First-principles data

Within r2SCAN, Ga4AlAs2Sb3 (space group Imm2) (-1% biaxial strain in the (100) plane) is found to have an average volume per atom of 26.0 A^3/atom. Within rev-vdW-DF2, 3R-WS2 (space group R3m) (+0.5% uniaxial strain along [1-100]) is found to have an average volume per atom of 18.0 A^3/atom. In experiments on unstrained WS2 (R3m), the volume is 17.74 Å³/atom (diffraction). Within HSE06, cubic SrSnO3 (space group #221) ((111) plane strained biaxially by +3%) is found to have an average volume per atom of 13.9 A^3/atom. In experiments on unstrained SrSnO3 (Pnma), the volume is 13.07 Å³/atom (diffraction). Within PET-OMat-S (machine-learned potential), La2NiLiSn4 (space group Amm2) is found to have an average volume per atom of 24.6 A^3/atom. Within PBEsol, Mo2ZnN (space group P63/mmc) is found to have an average volume per atom of 12.3 A^3/atom. Hf1 Ir2 Sc1 (space group #131) was studied in HSE06, where its average volume per atom equals 17.1 A^3/atom. Nb8Ti (space group I4/mmm) (-2.4% biaxial strain in the (100) plane) was studied in HSE06, where its average volume per atom equals 17.3 A^3/atom. Within r2SCAN+D3(BJ), C6H8As2 (space group #14) is found to have an average volume per atom of 10.6 A^3/atom. Within PET-OMAD-S (machine-learned potential), Au1 Ta5 (space group #12) is found to have an average volume per atom of 17.5 A^3/atom. K3 Nb1 O8 (space group #121) was studied in MACE-MPA-0 (machine-learned potential), where its average volume per atom equals 16.3 A^3/atom. Within r2SCAN, BaMgO2 (space group P4/mmm) is found to have an average volume per atom of 16.7 A^3/atom. Within SevenNet-0 (machine-learned potential), N2 Nb1 V1 (space group #25) is found to have an average volume per atom of 10.2 A^3/atom. Within PBEsol, CdRhCo2C (space group P4/mmm) is found to have an average volume per atom of 11.7 A^3/atom. Au4 Mg3 Mn1 (space group #139) ((001) plane strained biaxially by +1.5%) was studied in r2SCAN, where its average volume per atom equals 17.3 A^3/atom. C2 Hf2 N1 V1 (space group #44) was studied in HSE06, where its average volume per atom equals 11.1 A^3/atom. Ge1 Pt1 Sr2 (space group #160) was studied in LDA, where its average volume per atom equals 31.0 A^3/atom. Al5 Cr1 Mn2 (space group #139) was studied in HSE06 (remark: doubtful), where its average volume per atom equals 15.1 A^3/atom. Within EAM (force field), Al3 Pt1 Ti2 (space group #194) (remark: doubtful: it relaxed to a cell whose proportions differ from the given one's by over 8%) is found to have an average volume per atom of 16.6 A^3/atom. ordered Sc0.75Ga0.25N (space group #187) was studied in r2SCAN, where its average volume per atom equals 12.9 A^3/atom. Within r2SCAN, Ge3 La2 Pt2 Si1 (space group #38) is found to have an average volume per atom of 20.8 A^3/atom. Within GFN1-xTB (tight binding), ordered Sn0.2Ge0.4Si0.4 (space group #44) (uniaxial [100] strain of +4.5%) is found to have an average volume per atom of 25.0 A^3/atom. Within AM05, Cr3Si-type Mo3Pt (under an applied pressure of 20 GPa) is found to have an average volume per atom of 14.3 A^3/atom. In experiments on Mo3Pt (Pm-3n) at ambient pressure, the volume is 15.50 Å³/atom (diffraction). Nb1 O8 Ru3 (space group #12) (under an applied pressure of 5 GPa) was studied in BEEF-vdW, where its average volume per atom equals 11.0 A^3/atom. Sn2 Ta1 Zr3 (space group #164) was studied in r2SCAN, where its average volume per atom equals 21.3 A^3/atom. Within SOGGA11, Cu2 In1 Li6 (space group #71) is found to have an average volume per atom of 14.6 A^3/atom. Ag1 Co2 Cu2 Ni1 (space group #38) was studied in PBEsol, where its average volume per atom equals 11.8 A^3/atom. Within HSE06, β-ZrSi (space group Cmcm) is found to have an average volume per atom of 17.4 A^3/atom. Measurements on ZrSi (Cmcm) find a volume of 17.49 Å³/atom (diffraction). Pt1 Ru2 W1 (space group #38) was studied in r2SCAN, where its average volume per atom equals 14.6 A^3/atom. Within r2SCAN+rVV10, C3H5F5NNb (space group #33) is found to have an average volume per atom of 12.5 A^3/atom. Within PBEsol, Al7 As3 Bi4 (space group #160) is found to have an average volume per atom of 27.8 A^3/atom. Within AM05, Li1 Rb1 S2 Zn1 (space group #119) is found to have an average volume per atom of 21.2 A^3/atom. Within CHGNet 0.3.0 (machine-learned potential), Ca1 Ir1 O3 (space group #182) is found to have an average volume per atom of 14.0 A^3/atom. Experiment gives Ca1 Ir1 O3 (Cmcm) a volume of 11.31 Å³/atom (205 K, diffraction).